First-principles data

Q: What does LDA give for the Co_Rh defect in Ir3RhY2 in R-3m (1 in 4)?
A: The mean density of states in a window of roughly ±0.4 eV centred on EF is 0.812 states/eV per atom.

Q: What does r2SCAN give for a neutral Ga interstitial in ScCu3Ga2 in P63/mmc (36-atom cell)?
A: The max. displacement of host atoms is 0.518 angstrom.

Task: estimate the r2SCAN result for the Y_Zr defect in zirconia in Pca21 (1 in 8).
Answer: a 5.264 angstrom, unit cell dimension b 5.158 angstrom, cell length c 5.171 angstrom, mean dopant–neighbour distance over the 7 closest atoms 2.308 angstrom and change in cell volume per atom 2.571 %

Task: estimate the r2SCAN result for Sc substituting for Zr in Ruddlesden-Popper Ba2ZrO4 in I4/mmm (1 in 5).
Answer: a 4.192 angstrom, cell length c 13.44 angstrom, mean dopant–neighbour distance over the 6 closest atoms 2.114 angstrom and change in cell volume per atom -0.462 %

Task: estimate the CHGNet 0.3.0 (machine-learned potential) result for MnNaO4Rb2 in P21/m.
Answer: volume per atom 18.4 Å³/atom
Experiment gives it a volume of 17.55 Å³/atom (293 K, diffraction).

Task: estimate the r2SCAN result for the (11-20) face of AuCuZr in P-6m2 (13.4 Å film).
Answer: surface formation energy 1.94 J/m^2

Task: estimate the HSE06 result for Co3Ni2Si9Zn in C2/m (close pair) (remark: doubtful: it includes the strain energy of another functional's geometry).
Answer: pair interaction energy (negative = attractive) 0.048 eV

Task: estimate the HSE06 result for Zr substituting for Cd in chalcopyrite CdGeAs2 in I-42d (1 in 8) (remark: doubtful: the moment doesn't fit the electron count, so bands are partly filled on this k-mesh).
Answer: theoretical largest spacing between adjacent energy levels near the Fermi level 0.449 eV, theoretical occupied-unoccupied gap 0.000 eV, M_tot per cell 1.75 μ_B and highest spin moment of any atom 0.785 μ_B
In experiments on undoped CdGeAs2 (I-42d), the band gap is 0.53 eV.

Task: estimate the r2SCAN result for the V_Sn^0 defect in CrRh2Sn in I4/mmm (32-atom cell).
Answer: spin polarization near EF -0.92 %, M_tot per cell 0.114 μ_B and highest spin moment of any atom 3.165 μ_B

Task: estimate the PET-OMat-S (machine-learned potential) result for Mg3ZnAl in C2/m.
Answer: lowest ω_opt(Γ) (< 0 if imaginary) 55.31 1/cm

Q: What does PBEsol give for BrCl3Fr3K in Amm2?
A: The polycrystalline shear wave velocity is 1.198 km s⁻¹ and the Debye temperature from elastic constants is 115.0 K.

Q: What does LDA give for HgIn2Te2 in P-1?
A: The mean density of states in a window of roughly ±0.4 eV centred on EF is 0.356 states/eV per atom.

Task: estimate the vdW-DF-cx result for BaIrTa in P4/nmm.
Answer: mean density of states in a window of roughly ±0.4 eV centred on EF 0.896 states/eV per atom

Q: What does BLYP give for the (100) face of Pd2Sc3 in P4/mbm (10.9 Å film) (remark: doubtful: it includes the strain energy of another functional's geometry)?
A: The surface formation energy is 1.23 J/m^2.

Task: estimate the r2SCAN result for ordered Sr0.5Ca0.5SnTe2 in P2/m.
Answer: a 7.930 angstrom, unit cell dimension b 4.577 angstrom and cell length c 7.989 angstrom

Q: What does HSE06 give for the Si_S defect in orthorhombic germanium monosulfide in Pnma (6.25% Si)?
A: The theoretical occupied-unoccupied gap is 0.662 eV.

Q: What does HSE06 give for a (0001) film of Ag4Cu (about 11 Å thick ({111} on the underlying cubic axes), with Au for the outermost Ag)?
A: The mean density of states in a window of roughly ±0.2 eV centred on EF is 0.243 states/eV per atom.

Task: estimate the r2SCAN result for the (001) face of LuSn2 in Cmcm (10.6 Å film).
Answer: electron work function 3.99 eV

Q: What does r2SCAN give for the (010) face of Pb5S6Sn in C2/m (12.5 Å film)?
A: The theoretical Eg is 1.17 eV.

Q: What does optB86b-vdW give for the (001) surface of Ti2Rh in I4/mmm (19.4 Å film)?
A: The theoretical Eg is 0.00 eV.
Measurements on bulk Ti2Rh (phase not stated) find a band gap of 0 eV (a metal, no gap).

Q: What does r2SCAN give for the H_i^0 defect in cadmium oxide in P63mc (32-atom cell, O-rich)?
A: The E_form is -0.16 eV.

Task: estimate the r2SCAN result for Ir2MgSn2 in P-3m1.
Answer: formation energy from the elements -0.35 eV/atom

Task: estimate the BLYP result for dizirconium silicide in I4/mcm.
Answer: mean density of states in a window of roughly ±0.4 eV centred on EF 0.608 states/eV per atom

Q: What does HSE06 give for the Ba_Ca defect in CaY3 in P63/mmc (1 in 6)?
A: The mean density of states in a window of roughly ±0.4 eV centred on EF is 1.503 states/eV per atom.